DFT results

crystal, symmetry, case, theory, remark, highest-frequency Γ mode without LO–TO splitting [1/cm], experiment
ZnCd6S2Se5, "R3m, rhombohedral", -, DFT-r2SCAN, without LO-TO splitting, 291, -
SnSi6C, "P3m1, trigonal", under 15 GPa pressure, DFT-PBEsol, without LO-TO splitting, 617, -
zirconium platinum germanide (ZrPtGe), "P63mc, hexagonal", -, DFT-HSE06, without LO-TO splitting, 240, -
intermetallic V3Ag2, "I4/mmm, tetragonal", -, DFT-PBEsol, without LO-TO splitting, 310, -
strontium peroxide, "Cmcm, orthorhombic", under uniaxial strain of -3% in the [100] direction, GAM, without LO-TO splitting, 829, "unstrained SrO2 (I4/mmm): highest zone-centre phonon 865 cm⁻¹ (powder, Raman)"
alumina, "R-3, rhombohedral", -, DFT-PBEsol, without LO-TO splitting, 728, "Al2O3 (corundum, R-3c): highest zone-centre phonon 751 cm⁻¹ (ceramic, Raman backscattering)"
intermetallic TaPt2, "Immm, orthorhombic", -, DFT (LDA), without LO-TO splitting, 176, -
Al2Mg2Te4Se, "P-3m1, trigonal", under uniaxial strain of -0.5% in the [1-100] direction, r2SCAN+D3(BJ), without LO-TO splitting, 419, -
intermetallic TaRhPdAg, "Pmmm, orthorhombic", -, PET-MAD-S 1.6 (machine-learned potential), without LO-TO splitting, 217, -
Nb4AsP3, Pmm2, -3% biaxial strain in the (001) plane, DFT-PBEsol, without LO-TO splitting, 399, -
intermetallic Ca2MgAl3, "R-3m, rhombohedral", -, DFT-HSE06, without LO-TO splitting, 347, -
strontium orthostannate, "Cmce, orthorhombic", under 10 GPa pressure, DFT-r2SCAN, without LO-TO splitting, 860, -
cubic cadmium telluride, -, +3% [001]/[110] shear strain, PET-OMat-S (machine-learned potential), without LO-TO splitting, 131, unstrained CdTe (F-43m): highest zone-centre phonon 141 cm⁻¹ (Raman scattering)
HgHfPd, P4/nmm, -, DFT-r2SCAN, without LO-TO splitting, 170, -
Al4In3P4As3, "R3m, rhombohedral", under 4 GPa pressure, DFT-r2SCAN, without LO-TO splitting, 477, -
intermetallic CdY2Ag, "P4/mmm, tetragonal", -2.4% (001) biaxial strain, DFT-PBEsol, "doubtful: differences from other cells or methods may come from unequal k-meshes, smearings or other settings; without LO-TO splitting", 145, -
Ga2S2Te, "Cc, monoclinic", under uniaxial strain of -3% in the [100] direction, DFT-HSE06, without LO-TO splitting, 395, -
AgSr2O2I, "R-3m, rhombohedral", -, DFT-r2SCAN, without LO-TO splitting, 534, -
B3P2Sb, "P3m1, trigonal", -0.5% (0001) biaxial strain, DFT-PBEsol, without LO-TO splitting, 798, -
SiH3I, Pmn21, -, DFT (LDA), without LO-TO splitting, 2155, -
intermetallic SrPtCuZn, "R3m, rhombohedral", under uniaxial strain of +2.4% in the [1-100] direction, PET-OMat-S (machine-learned potential), without LO-TO splitting, 212, -
CsScSSe, R3m, -, PET-OMAD-S (machine-learned potential), without LO-TO splitting, 302, -
titanium molybdenum aluminum carbide (Ti6MoAlC4), "P-6m2, hexagonal", -, PET-MAD-S 1.6 (machine-learned potential), without LO-TO splitting, 631, -
ordered Sc0.5In0.5N, "P3m1, trigonal", -, PET-OMat-S (machine-learned potential), without LO-TO splitting, 556, -
ZnHg3S2Se2, "Cmm2, orthorhombic", -, DFT-r2SCAN, without LO-TO splitting, 273, -
intermetallic HfZrCoNi, "Amm2, orthorhombic", -2% (001) biaxial strain, PET-OMat-S (machine-learned potential), without LO-TO splitting, 222, -
NbAgCu4, F-43m, -, DFT-HSE06, without LO-TO splitting, 342, -
intermetallic MgPt2In, "Pmm2, orthorhombic", -, PET-OMat-S (machine-learned potential), without LO-TO splitting, 234, -
Hg3Cd4S6Se, "R3m, rhombohedral", under 1 GPa pressure, PET-MAD-S 1.6+D3(BJ) (machine-learned potential), without LO-TO splitting, 305, -
gallium bismuth arsenide (Ga4Bi3As), "R3m, rhombohedral", -, DFT-r2SCAN, without LO-TO splitting, 237, -
C2F6O3, P-1, at 6 GPa, rVV10, without LO-TO splitting, 1219, -
K2CuBr, Cmcm, -, DFT-PBEsol, without LO-TO splitting, 244, -